* ZnTiO3 (zinc metatitanate) [C2/m, No. 12], on the lattice of ZnSnO3: PBE+D3(BJ) (remark: doubtful) hole effective mass (harmonic mean over directions) 1.593 mₑ
* simple cubic germanium [Pm-3m, No. 221]: revPBE average DOS within approximately ±0.4 eV of the Fermi level 0.491 states/eV per atom
* rock-salt sodium iodide: GGA-PBE average high-frequency dielectric constant 3.342, zero-frequency electronic refractive index (directional average) 1.828, optical anisotropy Δn (n_e − n_o) 0.000; vs experimental value: electronic permittivity 3 (rock-salt), refractive index 1.76 (at 660 nm)
* K2Be2AsBi [P-6m2, No. 187]: PET-OMAD-S (machine-learned potential) single-crystal elastic constant C44 15.01 GPa
* ordered Cd0.5Mg0.5S0.5Se0.5 [P3m1, No. 156], at 4 GPa: PET-OMAD-S (machine-learned potential) average volume per atom 23.7 Å^3/atom
* ordered MoS0.25Se1.25Te0.5 [P3m1, No. 156], +1.6% biaxial strain in the (0001) plane: WC (remark: doubtful: the gap is so narrow that the bands may be inverted) electron effective mass 0.71 mₑ
* Cu2S (cuprous sulfide) [P4_32_12, No. 96]: GGA-PBEsol (remark: without LO-TO splitting) ω_max(Γ) 341 cm-1
* moissanite-6H (silicon carbide), started as P63mc (form 2): GGA-PBE computed bandgap energy 2.02 eV; vs experimental value: band gap 2.86 eV (6H, 300 K)
* ordered In0.5Ga0.5As0.5Sb0.5 [P3m1, No. 156], -3.6% biaxial strain in the (0001) plane: GGA-PBE unit-cell parameter a 4.214 angstrom, c lattice constant 7.403 angstrom, mass density 5.561 g/cm3, mean NN distance 2.614 angstrom, minimum first-shell coordination distance d_min of As 2.549 angstrom, longest center-to-vertex distance in the As coordination polyhedron 2.666 angstrom
* ordered W0.5Mo0.5Se0.5Te1.5 [P3m1, No. 156]: DFT-LDA (remark: doubtful: it includes the strain energy of another functional's geometry) formation energy from the elements -0.22 eV per atom
* ordered W0.5Mo0.5SeTe [P-6m2, No. 187], -0.75% biaxial strain in the (0001) plane: PBE+D3(BJ) (remark: doubtful) static relative permittivity 17.5
* VW3MoC4N [Cm, No. 8], +2.25% uniaxial strain along [100]: SCAN average DOS within approximately ±0.2 eV of the Fermi level 0.146 states/eV per atom
* trigonal Se [P3221]: PBE+D3(BJ) average volume per atom 24.2 Å^3/atom; vs experimental value: volume 27.26 Å³/atom (diffraction)
* FeCo2 [P-6m2, No. 187]: GGA-PBEsol average DOS within approximately ±0.2 eV of the Fermi level 1.507 states/eV per atom, electron spin polarization in an energy window around E_F 14.85 %, maximum site-projected spin moment 1.646 μB
* FeSe (ferrous selenide) [Fm-3m, No. 225]: DFT-LDA (remark: not the ground state) net spin moment 1.52 Bohr magnetons per atom
* Sr2HfTiO6 [P4/mmm], at 4 GPa: GGA-PBEsol unit-cell parameter a 5.614 angstrom, c lattice constant 4.004 angstrom, mass density 6.547 g/cm3, mean NN distance 2.125 angstrom, minimum first-shell coordination distance d_min of Sr 2.807 angstrom, longest center-to-vertex distance in the Sr coordination polyhedron 2.820 angstrom
* CaCd2PSb [P3m1, No. 156]: MACE-MPA-0 (machine-learned potential) G_H 20.54 GPa, Hill-averaged Young's modulus 53.04 GPa, single-crystal elastic constant C11 73.10 GPa, single-crystal elastic constant C12 34.81 GPa, single-crystal elastic constant C13 24.89 GPa, single-crystal elastic constant C33 67.66 GPa
* Ca2AgPb [Amm2, No. 38]: r²SCAN average DOS within approximately ±0.2 eV of the Fermi level 0.378 states/eV per atom, Fermi-surface average of v_F 4.856 10⁵ m/s
* alpha-Ta2C [P-3m1], -1.5% biaxial strain in the (0001) plane, other dimensions held: DFT-LDA (remark: without LO-TO splitting) ω_max(Γ) 707 cm-1
* HfSnO4 [Cm, No. 8]: GGA-PBEsol formation energy from the elements -2.62 eV per atom
* cubic rhenium trioxide: PET-OMat-S (machine-learned potential) average volume per atom 13.6 Å^3/atom; vs experimental value: volume 13.02 Å³/atom (diffraction)
* LaFe3Sn2 [P6/mmm, No. 191]: WC net spin moment 1.01 Bohr magnetons per atom
* ordered Sn0.5Si0.5O2 [Cmmm, No. 65]: SCAN computed direct gap E_g,dir 2.946 eV
* CaF2 (calcium fluoride) [Pmc2_1, No. 26]: GGA-PBE computed direct gap E_g,dir 6.830 eV; vs experimental value: CaF2 (Fm-3m): smallest direct gap 12.1 eV (far-UV reflectance)
* SiGe5N8 [Pm], -1.2% biaxial strain in the (001) plane: DFT-LDA electron effective mass 0.31 mₑ
* CsCl-type LiAu [Pm-3m], +3.6% shear strain between [001] and [110]: r²SCAN average DOS within approximately ±0.2 eV of the Fermi level 0.218 states/eV per atom, Fermi-surface average of v_F 11.87 10⁵ m/s, strain energy E_s 2.598 meV atom⁻¹, σ_shear 1.542 GPa
* monoclinic lithium carbonate: GGA-PBEsol lowest optical-branch frequency at the BZ center (negative for an imaginary mode) 91.23 cm-1, average high-frequency dielectric constant 2.452, zero-frequency electronic refractive index (directional average) 1.566; vs experimental value: refractive index 1.43 (monoclinic, at 589 nm, lower of two listed values)
* Sn2GeSeTe2 [P3m1, No. 156]: PET-OMat-S (machine-learned potential) average volume per atom 30.0 Å^3/atom
* ferroelectric lithium tantalate [R3c, No. 161], -0.8% uniaxial strain along [0001]: HSE06@PBE computed bandgap energy 5.73 eV; vs experimental value: unstrained LiTaO3 (R3c): band gap 4.5 eV (UV absorption edge)
* AgNiAsBr [R3m]: GGA-PBE average DOS within approximately ±0.2 eV of the Fermi level 0.665 states/eV per atom, Fermi-surface average of v_F 3.210 10⁵ m/s
* fcc tin: r²SCAN average volume per atom 27.4 Å^3/atom; vs experimental value: Sn (I41/amd): volume 27.06 Å³/atom (298 K, diffraction)
* Fe6GaSn [P4/mmm, No. 123]: GGA-PBEsol formation energy from the elements -0.04 eV per atom